Q: What does DFT (LDA) give for monoclinic NaNiO₂?
A: The theoretical energy band gap is 0.00 eV.

Q: What does DFT-HSE06 give for Ba2CPNIBr (Pm)?
A: The theoretical energy band gap is 3.67 eV.

Task: estimate the optB88-vdW result for ScPt₆Ag intermetallic (P4/mmm).
Answer: theoretical energy band gap 0.00 eV

Task: estimate the PBEsol+SOC result for uranium nickel phosphide (UNiP₂) (P4/nmm) ((001) plane strained biaxially by +1.5%, remaining dimensions unchanged).
Answer: theoretical energy band gap 0.00 eV

Task: estimate the DFT-HSE06 result for RaAg₂SiS₄ (I222) ([010], [001] shear strain component = +2.4%).
Answer: theoretical energy band gap 2.05 eV

Task: estimate the HSE12 result for NbAlCo intermetallic (P6₃/mmc) (using the NbRuCo cell parameters).
Answer: theoretical energy band gap 0.00 eV

Q: What does DFT-HSE06 give for NiAg₂Cu₂Ir₂ intermetallic (P1) (Cm ordered phase, 46% dissimilar pairs)?
A: The theoretical energy band gap is 0.00 eV.

Task: estimate the TPSSh result for AgCN (R3m).
Answer: theoretical energy band gap 4.25 eV

Task: estimate the DFT (LDA) result for Sc2FeIr (P4/mmm).
Answer: theoretical energy band gap 0.00 eV

Task: estimate the AM05 result for B2 RhAl (-2% (110) biaxial strain).
Answer: theoretical energy band gap 0.00 eV

Task: estimate the DFT-r2SCAN result for coesite (SiO₂) (+1.6% (010) biaxial strain).
Answer: theoretical energy band gap 6.35 eV
In the lab, unstrained SiO2 (phase not stated) shows a band gap of 9.0 eV (300 K).

Task: estimate the LC-ωPBE result for calcium zinc oxide (Ca₂ZnO₃) (P3̄m1) (using the Ca₂CdO₃ cell parameters).
Answer: theoretical energy band gap 9.43 eV

Q: What does rev-vdW-DF2 give for SeO₂ (Cc) (remark: doubtful: it relaxed to a cell whose proportions differ from the given one's by over 8%)?
A: The theoretical energy band gap is 2.83 eV.

Q: What does rev-vdW-DF2 give for SnPSe (Pnna)?
A: The theoretical energy band gap is 0.88 eV.

Task: estimate the PBEsol+DMFT result for MnAg₈Cu₂ intermetallic (C2/m).
Answer: theoretical energy band gap 0.00 eV

Task: estimate the PBEsol+DMFT result for neodymium copper oxide (Nd₂CuO₄) (I4/mmm) (using the Dy₂CuO₄ cell parameters) (remark: 4f levels left out).
Answer: theoretical energy band gap 0.00 eV

Task: estimate the HSE03 result for Y₂Si₂S₇ (C2/m).
Answer: theoretical energy band gap 2.24 eV

Q: What does DD-RSH-CAM give for C₄H₁₅B₁₁Br₆Sn (P1̄)?
A: The theoretical energy band gap is 6.56 eV.

Task: estimate the DFT-PBEsol result for Si₂BGe (C2/m) (remark: doubtful: a label or description may not fit the structure that was computed).
Answer: theoretical energy band gap 0.00 eV

Q: What does HSE06+D3 give for PdO₂F₂ (P1̄) (at 1 GPa)?
A: The theoretical energy band gap is 2.32 eV.

Task: estimate the DFT (LDA) result for SnGeSSe₃ (P3m1).
Answer: theoretical energy band gap 0.00 eV

Q: What does DFT-HSE06 give for potassium manganese chloride (K₃MnCl₅) (I4/mcm) (ISPIN = 1)?
A: The theoretical energy band gap is 0.00 eV.

Task: estimate the mBEEF result for Fe3Au8 (C2/m) (spins ferromagnetic).
Answer: theoretical energy band gap 0.00 eV

Task: estimate the DFT-HSE06 result for BaSiSe₃ (C2/m).
Answer: theoretical energy band gap 3.11 eV

Task: estimate the B3LYP result for InAl₅As₃P₃ (P3m1) (-1.5% [112̄0] uniaxial strain).
Answer: theoretical energy band gap 1.77 eV

Q: What does DFT-HSE06 give for Al₃BN₄ (R3m)?
A: The theoretical energy band gap is 4.27 eV.

Task: estimate the HISS result for molybdenum tantalum niobium arsenide (Mo₂TaNbAs₆) (Cm) (at 3 GPa).
Answer: theoretical energy band gap 0.00 eV

Task: estimate the optB86b-vdW result for MgLa2CoO6 (R-3) (-0.8% uniaxial strain along [0001]).
Answer: theoretical energy band gap 0.00 eV

Task: estimate the DFT-HSE06 result for zirconium oxide (ZrO₂) (Pca2₁) (+1.5% (010) biaxial strain).
Answer: theoretical energy band gap 5.51 eV
Experimentally, unstrained ZrO2 (phase not stated) has a band gap of 5.8 eV.

Task: estimate the DFT-HSE06 result for Mn₂GeBr₆ (P3̄1c).
Answer: theoretical energy band gap 4.11 eV

Q: What does HSEsol give for lead tin zinc selenide (PbSnZnSe₃) (I4mm)?
A: The theoretical energy band gap is 0.00 eV.

Task: estimate the mTASK result for orthorhombic FeSi₂ ((010) plane strained biaxially by -3%, remaining dimensions unchanged).
Answer: theoretical energy band gap 1.45 eV
In experiments on unstrained FeSi2 (beta (orthorhombic), Cmce), the band gap is 0.81 eV (single crystal, 4 K, optical transmission).